Crystal & Symmetry & Case & Theory & Calculated bandgap [eV] & expt. \\
\hline
α-germanium(II) selenide & - & free-standing 2D crystal, 4 layers thick & rev-vdW-DF2 & 0.84 & GeSe (Pnma): band gap = 1.26 eV (nanostructure, 4 layers, diffuse reflectance) \\
platinum disulphide & P$\bar{3}$m1 & free-standing 2D crystal, 4 layers thick & r2SCAN meta-GGA & 0.52 & PtS2 (1T layered, P-3m1): band gap = 1.03 eV (few layers, film, 3.8 nm, 77 K, STS) \\
W$_{2}$S$_{3}$Se & Pmn2$_{1}$ & free-standing 2D crystal, 2 layers thick & rev-vdW-DF2 & 1.20 & - \\
tungsten(IV) sulfide & P6$_{3}$/mmc & - & LDA (VWN) & 0.80 & band gap = 1.35 eV (2H, bulk) \\
Ni$_{2}$ZnCu(1 1 0) surface & Fm$\bar{3}$m & film thickness 6.0 Å & WC & 0.00 & - \\
AgCuS & Cmcm & (010) surface, 13.4 Å film & HSE06 hybrid DFT & 1.26 & bulk AgCuS (room-temperature orthorhombic (beta), Cmc21): band gap = 0.9 eV (optical diffuse reflectance) \\
HfGeSi$_{2}$O$_{8}$ & Pmmm & - & DFT (PBE) & 1.62 & - \\
Ta$_{2}$SnSe$_{6}$ & C2/m & free-standing 2D crystal, 2 layers thick & PBE+D3(BJ) & 0.00 & - \\
Ag3Sb & Pmmn & (100) surface, 4.9 Å film & PBEsol+D3 & 0.00 & bulk Ag3Sb (phase not stated): band gap = 0 eV (metallic, no gap) \\
sodium sulfhydrate(1 1 0) surface & P2$_{1}$/m & film thickness 8.7 Å & r2SCAN meta-GGA & 3.92 & - \\
W3Mo & Immm & (010) surface, 4.5 Å film & DFT (PBEsol) & 0.00 & - \\
2H-plumbous iodide & - & free-standing 2D crystal, 1 layer thick & PBE0@PBE & 3.97 & bulk PbI2 (hexagonal, P-3m1): band gap = 2.3 eV (300 K, direct) \\